DFT results

ZrMo₂ Laves phase, under uniaxial strain of -1.6% in the [110] direction by PBEsol => mean atomic volume 18 A^3/atom [measured: unstrained ZrMo2 (Fd-3m): volume = 18.36 Å³/atom (diffraction)]
W-Mo compound WMo₅ (C2/m), under biaxial strain of +2% in the (100) plane by r²SCAN => mean atomic volume 16 A^3/atom
ordered GaP₀.₂As₀.₈ (I-4), under biaxial strain of -1.5% in the (001) plane by WC => mean atomic volume 22 A^3/atom
Co-Ag compound Co₂Ag (I4/mmm), under biaxial strain of -1.2% in the (001) plane by EAM (force field) => mean atomic volume 13 A^3/atom
calcite-type FeBO₃ (R-3c), spin-paired calculation by r²SCAN => mean atomic volume 8 A^3/atom [measured: FeBO3 (R-3c): volume = 8.95 Å³/atom (diffraction)]
FeCoPdCu (Pmmm) by PET-OMat-S (machine-learned potential) => mean atomic volume 13 A^3/atom
lead magnesium iron hydride PbMgFeH₆ (F-43m), at 4 gigapascals by MACE-MPA-0 (machine-learned potential) => mean atomic volume 9 A^3/atom
gallium aluminum oxide GaAlO₃ (R-3c) by PET-MAD-S 1.6 (machine-learned potential) => mean atomic volume 9 A^3/atom
calcium gallium arsenide Ca₅Ga₂As₆ (Pbam), under biaxial strain of +1.2% in the (100) plane by r²SCAN => mean atomic volume 24 A^3/atom [measured: unstrained Ca5Ga2As6 (Pbam): volume = 23.90 Å³/atom (diffraction)]
ordered TiSi₀.₅Ge₀.₅ (Pmmm), under biaxial strain of +2.4% in the (100) plane by r²SCAN => mean atomic volume 16 A^3/atom
SiO₂ (P6₃22) by SevenNet-0+D3(BJ) (machine-learned potential) => mean atomic volume 16 A^3/atom [measured: SiO2 (P3221): volume = 12.55 Å³/atom (diffraction)]
B11 ZrAg, under biaxial strain of -0.5% in the (100) plane by r²SCAN => mean atomic volume 20 A^3/atom [measured: unstrained ZrAg (P4/nmm): volume = 19.85 Å³/atom (diffraction)]
magnesium copper oxide MgCuO₂ (R-3m) by PBEsol => mean atomic volume 9 A^3/atom
strontium lead titanium oxide SrPbTi₂O₆ (P4/mmm) by PBE => mean atomic volume 12 A^3/atom
calcium titanium tin oxide Ca₂TiSnO₆ (P4/mmm) by BLYP+U => mean atomic volume 13 A^3/atom
cobalt nickel silicide CoNi₃Si₄ (Pm) by PBE => mean atomic volume 12 A^3/atom
AlB₇P₈ (Pmm2), at 1 gigapascals by rev-vdW-DF2 => mean atomic volume 16 A^3/atom
MgZnO2 (R-3m), +1% biaxial strain in the (0001) plane by CHGNet 0.3.0 (machine-learned potential) => mean atomic volume 10 A^3/atom
rutile VO₂ (P4₂/mnm), under biaxial strain of +1.6% in the (100) plane by SevenNet-0 (machine-learned potential) => mean atomic volume 10 A^3/atom [measured: unstrained VO2 (P42/mnm): volume = 9.77 Å³/atom (diffraction)]
barium lead hydride BaPbH₆ (R-3m), at 8 gigapascals by PBE => mean atomic volume 12 A^3/atom
ordered GaTe₀.₂₅Se₀.₂₅S₀.₅ (Pm) by PBEsol => mean atomic volume 26 A^3/atom
Ga₃PSb₂ (P3m1), at 1.5 gigapascals by r2SCAN+D3(BJ) => mean atomic volume 25 A^3/atom
vacancy-ordered double perovskite Rb2TeCl6 (Fm-3m) by TPSS => mean atomic volume 34 A^3/atom [measured: volume = 29.66 Å³/atom (diffraction)]
MgGe₃Zn₂O₆ (P3m1) by r2SCAN+rVV10 => mean atomic volume 15 A^3/atom
cubic diamond (C), under biaxial strain of -1% in the (001) plane by MEAM (force field) => mean atomic volume 6 A^3/atom [measured: unstrained C (Fd-3m): volume = 5.67 Å³/atom (293 K, diffraction)]
Ta-Mo compound TaMo (Cmmm) by PBEsol => mean atomic volume 16 A^3/atom
ordered Al₀.₂₅Ga₀.₇₅BNSb (P-6m2) by PET-OMAD-S+D3(BJ) (machine-learned potential) => mean atomic volume 16 A^3/atom
ordered AgCl₀.₅Br₀.₅ (Fd-3m) by PET-MAD-S 1.6 (machine-learned potential) => mean atomic volume 23 A^3/atom
Fe5Co3Mn2 (P4/mmm) by PBEsol => mean atomic volume 11 A^3/atom
TaAg3 (Pm-3m), -1.5% uniaxial strain along [111] by AM05 => mean atomic volume 17 A^3/atom
yttrium zinc gallium oxide YZnGaO₄ (R3m), under biaxial strain of +1.6% in the (10-10) plane by SevenNet-0 (machine-learned potential) => mean atomic volume 13 A^3/atom
lead niobium oxide Pb₄Nb₂O₉ (P-3m1), at 2 gigapascals by r²SCAN => mean atomic volume 16 A^3/atom